[DFT-PBEsol] rutile ruthenium(IV) oxide, biaxially strained by +1.5% in the (001) plane: electronic density of states near the Fermi level (within about 0.2 eV) = 0.622 states/eV per atom, free-carrier plasma energy averaged over all directions = 3.618 eV, in-plane Drude plasma frequency = 3.625 eV, ωp ∥ c = 3.605 eV, bulk resistivity × MFP, directional mean = 11.55 10⁻¹⁶ Ω m², in-plane ρλ product = 11.72 10⁻¹⁶ Ω m²; vs experimental value: unstrained RuO2 (P42/mnm): plasma energy 5.22 eV (Drude term of Drude-Lorentz fit, bulk), plasma energy 3.16 eV (in the basal plane, reflectivity)
[DFT-r2SCAN] L10 NiCu in P4/mmm (remark: doubtful): electronic density of states near the Fermi level (within about 0.2 eV) = 1.043 states/eV per atom
[DFT-r2SCAN] Zr2CB in P-3m1, lattice parameters set to Zr2CN values: electronic density of states near the Fermi level (within about 0.2 eV) = 0.452 states/eV per atom, avg. Fermi velocity vF = 4.577 10⁵ m/s, free-carrier plasma energy averaged over all directions = 4.829 eV, in-plane Drude plasma frequency = 3.681 eV, ωp ∥ c = 6.547 eV, bulk resistivity × MFP, directional mean = 11.50 10⁻¹⁶ Ω m²
[WC] RuCoSi2 in P4/mmm: electronic density of states near the Fermi level (within about 0.2 eV) = 0.456 states/eV per atom, avg. Fermi velocity vF = 3.910 10⁵ m/s
[DFT-PBEsol] C15 Ir2Y in Fd-3m: electronic density of states near the Fermi level (within about 0.2 eV) = 0.606 states/eV per atom, free-carrier plasma energy averaged over all directions = 2.485 eV, bulk resistivity × MFP, directional mean = 25.03 10⁻¹⁶ Ω m²
[DFT-PBE] Hf2Si in I4/mcm: electronic density of states near the Fermi level (within about 0.2 eV) = 0.404 states/eV per atom
[DFT-PBE] VWC (vanadium tungsten carbide) in I-4m2: electronic density of states near the Fermi level (within about 0.2 eV) = 0.662 states/eV per atom
[DFT-PBE] alpha-titanium in P6_3/mmc: electronic density of states near the Fermi level (within about 0.2 eV) = 1.089 states/eV per atom, avg. Fermi velocity vF = 2.513 10⁵ m/s
[DFT-r2SCAN] molybdenum monoboride in P-6m2: electronic density of states near the Fermi level (within about 0.2 eV) = 0.899 states/eV per atom, avg. Fermi velocity vF = 4.236 10⁵ m/s
[DFT-PBEsol] B2 CdSr, under +1.12% shear between [001] and [110]: electronic density of states near the Fermi level (within about 0.2 eV) = 0.683 states/eV per atom, avg. Fermi velocity vF = 5.764 10⁵ m/s, E(ε) − E(0) = 0.264 meV/atom, shear stress = 0.246 GPa
[DFT-r2SCAN] BeSnS2 (beryllium tin sulfide) in P-4m2, lattice parameters set to BeZnS2 values: electronic density of states near the Fermi level (within about 0.2 eV) = 0.271 states/eV per atom, avg. Fermi velocity vF = 5.600 10⁵ m/s
[rSCAN] TiMoN2 (titanium molybdenum nitride) in P-6m2: electronic density of states near the Fermi level (within about 0.2 eV) = 0.292 states/eV per atom, avg. Fermi velocity vF = 2.182 10⁵ m/s